Calculated properties

With PBEsol, we obtain for a thin film exposing the (0001) face of CoNi₂ (film thickness ~12 Å, {111}-oriented with respect to the parent cubic axes, Ru in place of the outermost Ni) an average DOS within approximately ±0.2 eV of the Fermi level of 1.366 states/eV per atom, an electron spin polarization in an energy window around E_F of -27.35 % and a maximum local spin moment of 1.301 μB.

Calculations on In (Im-3m) with PET-OMAD-S (machine-learned potential) yield a V/N of 25.8 Å3/atom. In the lab, In (I4/mmm) shows a volume of 25.49 Å³/atom (diffraction).

Calculations on a two-dimensional crystal of CdCl₄Mn (P2/m, No. 10) (2-layer-thick film) with LDA yield an ionisation energy of 6.47 eV.

Calculations on ordered GeSe₀.₅S₁.₅ (P1, No. 1) with HSE06 yield a computed E_gap of 3.00 eV.

With PBE, we obtain for Ge₅Si (P3m1, No. 156) an a-axis length of 4.039 Å, a cell parameter along the c axis of 9.888 Å, a ρ of 4.650 g cm⁻³, an average nearest-neighbor distance ⟨d_NN⟩ of 2.460 Å and a shortest distance between non-H atoms of 2.430 Å.

With r2SCAN, we obtain for Hf₃N₆Nb₂Ta (P3m1, No. 156) an average DOS within approximately ±0.4 eV of the Fermi level of 0.286 states/eV per atom.

Calculations on a (100)-oriented In₂N₃Sc surface (Cmc2₁, No. 36) (10.7 Å thick film) with PBE yield an ionisation energy of 5.40 eV.

With r2SCAN+rVV10, we obtain for a (112̄0)-oriented MgN₂Ru surface (R3m, No. 160) (8.2 Å thick film) an ionisation energy of 3.93 eV.

With PBEsol, we obtain for Al8C3Si3 (Cm) a computed E_gap of 0.00 eV.

Calculations on the neutral Bi(Te) defect (next to 3 Ge) in a sheet of Bi₂GeTe₄ (in-plane strain ε_xx = ε_yy = +1%, 28 atoms per cell) with PBE (remark: doubtful) yield an electron work function of 4.76 eV.

Calculations on a (001)-oriented rutile O₂Rh surface (7.7 Å thick film) with SevenNet-l3i5 (machine-learned potential) yield a surface energy of 1.61 J m-2.

With r2SCAN, we obtain for ordered Ni₂PtGe₀.₅Si₂.₅ (Pm, No. 6) (remark: doubtful: it includes the strain energy of another functional's geometry) a formation energy per atom of -0.40 eV/atom.

Calculations on a (010)-oriented Au₂BaO₄Pb surface (C2/m, No. 12) (9.5 Å thick film) with r2SCAN (remark: doubtful: it includes the strain energy of another functional's geometry) yield a surface energy of 0.42 J m-2.

Calculations on a (001)-oriented MnS₂ surface (Fd3̄m, No. 227) (7.0 Å thick film) with PBEsol yield an electron work function of 5.46 eV.

With PBEsol, we obtain for the neutral Va(Ta) defect (site 1 of 2) in MoN₅Ta₂W₂ (P3m1, No. 156) (40-atom simulation cell) an average outward movement of the atoms coordinating the defect site of 0.054 Å and a maximum displacement of a host atom from its unrelaxed position of 0.100 Å.

Calculations on a (0001)-oriented hexagonal close-packed Ni surface (12.1 Å thick film) with vdW-DF-C09 yield an electron work function of 5.05 eV. When Ni (phase not stated) is measured, the work function is 5.15 eV (thermionic).

With PBEsol, we obtain for the Mg(Zn) defect (next to 5 Pt and 1 Zn) in Ge₂Pt₃Zn₃ (Pm, No. 6) (with 16.7% magnesium) an a-axis length of 5.388 Å, a b lattice parameter of 4.163 Å, a cell parameter along the c axis of 5.543 Å, a ⟨d⟩ from the doped site to its 6 NNs of 2.697 Å and a change in average atomic volume of -0.377 %.

With HSE06@PBE, we obtain for a two-dimensional crystal of Bi₂S₆SbY (Cm, No. 8) (1-layer) a computed E_gap of 1.67 eV.

With HSE06@PBE, we obtain for a (010)-oriented Cd₃S₂Se surface (Imm2, No. 44) (6.3 Å thick film) a computed E_gap of 2.35 eV.

With HSE06, we obtain for AgAuO₁₂Ti₄Y₂ (Pm, No. 6) a computed E_gap of 2.75 eV.

Calculations on the neutral In(Ga) defect in CuAu-I ordered In₀.₅Ga₀.₅As (P4̄m2, No. 115) (32-atom simulation cell, with respect to the elemental phases) with PBE yield an energy of formation of 0.17 eV.

With PBEsol, we obtain for the (010) surface of Zr3WRu2Si3 (Amm2) (5.9 Å film) a surface energy of 2.75 J m-2.

Calculations on MgSiO3 (C2/m) with r2SCAN yield a computed maximum bandgap in the neighbourhood of the Fermi energy of 5.093 eV and a computed energy gap between occupied and unoccupied states of 5.093 eV. When MgSiO3 (enstatite, Pbca) is measured, the band gap is 8.8 eV (300 K, normal-incidence specular reflectance).

Calculations on ordered Cs₀.₅Rb₀.₅Ag₂I₃ (Amm2, No. 38) with r2SCANh yield a computed maximum bandgap in the neighbourhood of the Fermi energy of 3.389 eV and a computed energy gap between occupied and unoccupied states of 3.389 eV.